Compound & Space group & Method & Volume [Å³/atom] & measured \\
\hline
C$_4$H$_8$Br$_4$Si & P$\bar{4}$2$_1$c, no. 114 & r2SCAN+rVV10 & 14.6 & volume = 15.38 Å³/atom (diffraction) \\
CsYbGeS$_3$ & Cmcm, no. 63 & r2SCAN+rVV10 & 28.4 & - \\
Y$_2$PtAu$_3$ & Pmm2, no. 25 & r2SCAN meta-GGA & 21.4 & - \\
RaSrPdF$_6$ & Aea2, no. 41 & r2SCAN meta-GGA & 17.5 & - \\
Rb$_2$CoRh$_2$S$_4$ & Fmmm, no. 69 & r2SCAN meta-GGA & 23.5 & - \\
BaZnNiF$_7$ & P2$_1$/c, no. 14 & r2SCAN+U & 12.7 & - \\
La4BiTe3 & R-3m & r2SCAN+rVV10 & 34.4 & - \\
TiNbMn & Imma, no. 74 & r2SCAN meta-GGA & 16.3 & - \\